DFT results

Compound; Space group; System; Theory; Remark; Result; lab value
KUF6 (11-20); R-3; slab thickness = 7.7 Å; PET-OMat-S (machine-learned potential); -; surface energy γ 0.05 J m-2; -
yttrium pyrogermanate; C2/m; -; DD-RSH-CAM; -; computed energy band gap 7.68 eV; -
Ni8CuAu; C2/m; -; BLYP; doubtful: it includes the strain energy of another functional's geometry; Ni4Cu–Ni4Au mixing energy (Immm endmembers as reference) 0.920 meV/atom; -
Ti4C2GeSn (11-20); P-6m2; slab thickness = 7.8 Å; HSE06; -; workfunction 3.59 eV; -
Rb2WClI3Br2; Cm; -; mBEEF; -; cell volume per atom 38.4 Å³ per atom; -
Zr2TiN; Immm; C_i⁰ defect, periodic cell with 36 atoms; r2SCAN+SOC; -; DOS near E_F (about ±0.4 eV) 0.636 states/eV per atom; -
Nb2TiMoC4; I-4m2; Hf substituting for Mo, 1 in 4; r²SCAN; -; DOS near E_F (about ±0.4 eV) 0.367 states/eV per atom; -
GaMoO4F (100); P4/nmm; slab thickness = 10.2 Å; r²SCAN; -; electron affinity (EA) 4.81 eV; -
TiSn2S2Se4; P-3m1; P_Se defect (next to 3 Ti), 1 of 16 replaced; rVV10; doubtful: the moment doesn't fit the electron count, so bands are partly filled on this k-mesh; computed HOMO-LUMO gap 0.000 eV; -
ZrMn6GaSn5; P-6m2; -; PBEsol+DMFT; -; "max. long-lived d moment (PM state) 2.980 μB; largest unscreened (instantaneous) d-shell local moment 3.290 μB"; -
MgCdSSe; P4/mmm; (110) surface, 8.2 Å film; PET-OMAD-S (machine-learned potential); -; surface energy γ 0.31 J m-2; -
Hf2Zr2NbN5 (110); I4mm; slab thickness = 9.0 Å; vdW-DF3-opt1; -; workfunction 2.77 eV; -
dicobalt nitride (11-20); P-31m; slab thickness = 9.3 Å; PET-OMat-S (machine-learned potential); -; surface energy γ 1.59 J m-2; -
Pd3Te2 (100); Cmcm; slab thickness = 3.9 Å; HSE06; doubtful: it includes the strain energy of another functional's geometry; surface energy γ 0.31 J m-2; -
NbWMo2; F-43m; -; MACE-MPA-0 (machine-learned potential); -; "G_H 109.2 GPa; Hill-averaged Young's modulus 293.4 GPa; stiffness matrix element C11 536.1 GPa; stiffness matrix element C12 199.4 GPa; stiffness matrix element C44 81.21 GPa; Voigt-Reuss-Hill Poisson ratio ν_VRH 0.343"; -
U3Si2C2; I4/mmm; -; r²SCAN; -; "DOS near E_F (about ±0.4 eV) 1.210 states/eV per atom; spin polarization around the Fermi energy 62.02 %; largest atomic spin magnetic moment 1.870 μB"; -
Co6Pd2Ni; C2/m; -; r²SCAN; -; "DOS near E_F (about ±0.4 eV) 0.839 states/eV per atom; spin polarization around the Fermi energy -71.65 %; largest atomic spin magnetic moment 1.959 μB"; -
Ta7Ir6; R-3m; W substituting for Ta (15-fold site), 1 in 28; r2SCAN+SOC; -; DOS near E_F (about ±0.4 eV) 0.741 states/eV per atom; -
L12 Fe3Ga; -; -; r²SCAN; -; "unit-cell parameter a 3.641 Å; ρ_calc 8.164 g/cm^3; average nearest-neighbor distance 2.574 Å; average distance from Ga to its 12 nearest neighbors 2.574 Å"; a = 3.679 Å (diffraction)
TiPdNiAl; F-43m; -; PBEsol; -; min. optical phonon freq. at Γ (imag. as negative) 85.70 cm-1; -
GdSeO3Cl; Pnma; (010) surface, 3.5 Å film; HISS; doubtful: it includes the strain energy of another functional's geometry; surface energy γ 0.47 J m-2; -
WAl5; P6322; Mo substituting for W, 1 in 6; TPSS; -; DOS near E_F (about ±0.4 eV) 0.195 states/eV per atom; -
K3NaP2O6F2; P-3m1; neutral Li interstitial, 28-atom cell, from the pure elements; HSE06; doubtful: it includes the strain energy of another functional's geometry; formation enthalpy 2.25 eV; -
GaB4As5; Imm2; -; HSE06; -; computed energy band gap 1.08 eV; -
CaCu2Zn2; I4/mmm; neutral Zn vacancy, 25-atom cell; r²SCAN; -; "mean outward displacement of first-shell atoms from the defect site -0.787 Å; maximum change in position of a host atom 0.797 Å"; -
HfCoSi; Pnma; (001) surface, 10.5 Å film; HISS; doubtful: it includes the strain energy of another functional's geometry; surface energy γ 3.06 J m-2; -
BaFe2H6; P6/mmm; -; GAM; -; net magnetic moment μ 0.58 μB/atom; -
MgCuInTe3; Cm; -; HSE06; -; cell volume per atom 31.6 Å³ per atom; -
TiRhAs; F-43m; -; PBEsol; -; "longitudinal sound velocity v_l (polycrystalline) 5.786 km/s; polycrystalline shear wave velocity 2.816 km/s; elastic Debye temperature θ_D 370.1 K"; -
Co3Cu3S8; R-3m; Ni_Cu defect (6-fold site), 1 of 6 replaced; PBEsol; -; ΔE_sub -1.22 eV; -
Ca2MnI6; R-3; sheet, 1 layer; PBEsol+DMFT; -; "max. long-lived d moment (PM state) 4.875 μB; largest unscreened (instantaneous) d-shell local moment 4.888 μB"; -
W6Mo; Fmmm; (100) surface, 7.9 Å film; r2SCAN+SOC; -; workfunction 4.31 eV; -